Calculated properties

According to r²SCAN+rVV10, ZnHgAsO<sub>4</sub> in No. 2 has a cell volume per atom of 15 Å^3/atom.
According to r²SCAN, AgPd<sub>3</sub>Sr<sub>2</sub> in No. 194 has a cell volume per atom of 21 Å^3/atom.
At the r²SCAN level, La2NiPt in Amm2 shows a cell volume per atom of 24 Å^3/atom.
According to r²SCAN, Ba<sub>2</sub>H<sub>2</sub>S in No. 164 has a cell volume per atom of 26 Å^3/atom.
According to optB86b-vdW, CuI in No. 194 has a cell volume per atom of 27 Å^3/atom. As measured, CuI (F-43m) has a volume of 27.74 Å³/atom (diffraction).
At the r²SCAN level, Be<sub>2</sub>PdNi in No. 225 shows a cell volume per atom of 10 Å^3/atom.
At the r²SCAN level, AgO in No. 223 shows a cell volume per atom of 13 Å^3/atom. In the lab, AgO (C2/c) shows a volume of 13.33 Å³/atom (diffraction).
At the r²SCAN level, NbNa<sub>3</sub>O<sub>4</sub> in No. 5 shows a cell volume per atom of 15 Å^3/atom. In the lab, NbNa3O4 (C2/m) shows a volume of 12.25 Å³/atom (300 K, diffraction).
At the r²SCAN level, MgBC in No. 194 shows a cell volume per atom of 9 Å^3/atom.
According to r²SCAN, ZnLaPO in No. 186 has a cell volume per atom of 19 Å^3/atom.
According to r²SCAN, SrBaNa<sub>3</sub>N in No. 160 has a cell volume per atom of 36 Å^3/atom.
At the r²SCAN level, TaNa<sub>3</sub>O<sub>4</sub> in No. 31 shows a cell volume per atom of 16 Å^3/atom.
According to r²SCAN+D4, Mo<sub>2</sub>Ti in No. 139 has a cell volume per atom of 16 Å^3/atom.
According to r²SCAN+rVV10, NaY(IO3)4 in Cc has a cell volume per atom of 15 Å^3/atom. Measurements on it find a volume of 15.15 Å³/atom (293 K, diffraction).
According to r²SCAN, Cu<sub>4</sub>CsSeS<sub>2</sub> in No. 123 has a cell volume per atom of 20 Å^3/atom.
At the r²SCAN level, Sn<sub>2</sub>CuSrGe in No. 107 shows a cell volume per atom of 24 Å^3/atom.